Computed values

Compound  Symmetry  Case  Theory  Remark  Result  observed
In2RhIr  Fm-3m  -  M06-SX  -  electronic density of states near the Fermi level (within about 0.2 eV) 0.279 states/eV per atom; Fermi velocity averaged over the Fermi surface 8.288 10⁵ m/s  -
ScRuRhGa  F-43m  -  HISS  -  softest optical mode frequency at q = 0 (negative if unstable) 190.0 cm-1  -
zinc-blende SiGe  F-43m  +2.4% shear strain between [001] and [110]  GFN1-xTB (tight binding)  -  softest optical mode frequency at q = 0 (negative if unstable) 326.2 cm-1  -
Ni2CoPt6Mg3  C2/m  -  PBEsol  -  mean atomic volume 13.9 A^3/atom  -
Ti2GeSi3  P4/mmm  -  PBEsol+DMFT  -  calculated E_g 0.00 eV  -
Li2TeI6  R-3  -  r²SCAN+D3(BJ)  -  calculated E_g 2.18 eV  -
AlHg2CuS4  I-42m  lattice parameters set to CuHg2AlSe4 values  r²SCANh+SOC  -  calculated direct band gap 0.769 eV  -
Al2InB2As5  R3m  +1.12% shear deformation between [11-20] and [0001]  PET-OMat-S (machine-learned potential)  -  strain energy per atom 0.244 meV atom⁻¹; τ 0.364 GPa  -
β-Co2As2O7  C2/m  at a pressure of 10 GPa  PBEsol  -  largest local spin magnetic moment μ_spin 2.500 Bohr magnetons  -
GaNbSc2C  P4/mmm  -  WC  -  calculated E_g 0.00 eV  -
SnSr2BaN  P4/mmm  -  LAK  -  electronic density of states near the Fermi level (within about 0.2 eV) 1.028 states/eV per atom  -
HfNbMoN3  P312  -  PET-OMat-S (machine-learned potential)  -  softest optical mode frequency at q = 0 (negative if unstable) 119.4 cm-1  -
VNbZr2N4  P3m1  -  MACE-MPA-0 (machine-learned potential)  -  softest optical mode frequency at q = 0 (negative if unstable) 103.2 cm-1  -
Ni2ZrSc  P4/mmm  -  PBEsol  -  Debye temperature from elastic wave velocities 340.0 K  -
Al4InSb2P3  Cm  -  DSH  -  calculated E_g 1.66 eV  -
Ag2PdCa3  P4/mmm  -  MS2  -  formation energy from the elements -0.33 eV/atom  -
NiCN2  R-3m  -4.5% biaxial strain in the (0001) plane  r²SCAN+rVV10  -  largest local spin magnetic moment μ_spin 1.460 Bohr magnetons; strain energy per atom 27.88 meV atom⁻¹; average in-plane stress (tensile positive) -10.92 GPa  -
NaH3N3C3O3Cl  R3m  -  r²SCAN+D4  without LO-TO splitting  top zone-centre optical mode 3301 cm-1  -
MoO2  Fm-3m  -  SevenNet-l3i5 (machine-learned potential)  -  mean atomic volume 10.8 A^3/atom  MoO2 (P21/c): volume 10.96 Å³/atom (diffraction)
Co3Pt2  R-3m  lattice parameters set to Pt2Cu3 values  PBEsol  -  softest optical mode frequency at q = 0 (negative if unstable) 56.18 cm-1  -
MoNb3C2N2  Pmm2  -  mBEEF  -  electronic density of states near the Fermi level (within about 0.2 eV) 0.419 states/eV per atom  -
CdSiAs2  P-4m2  -  r²SCAN  -  crystal density 5.012 g/cm^3; average nearest-neighbor distance ⟨d_NN⟩ 2.456 Å; length of lattice vector a 3.956 Å; lattice constant c 6.148 Å; average of the 4 shortest interatomic distances from the Si site 2.404 Å  CdSiAs2 (chalcopyrite, I-42d): density 5.12 g/cm³ (X-ray density, X-ray diffraction)
MoTaAsP  Imm2  lattice parameters set to TaNbAsP values  PBEsol  -  room-temperature resistivity 22.8 micro-ohm cm  -
full-Heusler GaMnCo2  -  +3% strain applied along the [111] axis  r²SCAN  -  mean atomic volume 11.7 A^3/atom  -
Sn2Si3C3  Pm  -  PET-OMat-S (machine-learned potential)  -  Hill shear modulus 46.79 GPa; Young's modulus (Voigt–Reuss–Hill average) 118.8 GPa; Poisson's ratio ν_H in the Hill approximation 0.270; longitudinal wave velocity of the polycrystalline aggregate 5.524 km s⁻¹; aggregate shear-wave velocity V_S 3.101 km s⁻¹; Debye temperature from elastic wave velocities 414.2 K  -
Pd5Rh  P4/mmm  -3% biaxial strain parallel to (100)  rev-vdW-DF2  -  mean atomic volume 14.4 A^3/atom  -
Ag5Co  P4/mmm  -  EAM (force field)  without LO-TO splitting  top zone-centre optical mode 216 cm-1  -
In5AlSbAs5  P1  -  HSE06  -  electron band mass 0.06 m0  -
CuYSTe  R-3m  -  HSE06  without LO-TO splitting  top zone-centre optical mode 296 cm-1  -
HgZn2SeTe2  Imm2  -  r²SCAN  -  softest optical mode frequency at q = 0 (negative if unstable) 29.78 cm-1; lattice thermal conductivity at room temperature, averaged over x, y and z 2.419 W/mK; isotropic average of the lattice thermal conductivity tensor at room temperature in the absence of isotopic disorder 2.439 W/mK  -
SnAgTi  P63/mmc  -  PBEsol  -  softest optical mode frequency at q = 0 (negative if unstable) 33.89 cm-1; 300 K lattice-scattering resistivity in the basal plane 132.7 micro-ohm cm; c-axis resistivity due to electron-phonon scattering at room temperature 34.32 micro-ohm cm; electron-phonon coupling parameter 0.336; electron mean free path (EMFP) at room temperature 4.014 nm  -
In7P2As4Sb  R3m  -  PET-OMAD-S (machine-learned potential)  -  softest optical mode frequency at q = 0 (negative if unstable) 23.44 cm-1; lattice thermal conductivity at room temperature, averaged over x, y and z 8.152 W/mK; κ_L perpendicular to c at room temperature 8.854 W/mK; lattice thermal conductivity κ_L along c at room temperature 6.750 W/mK; isotropic average of the lattice thermal conductivity tensor at room temperature in the absence of isotopic disorder 8.167 W/mK  -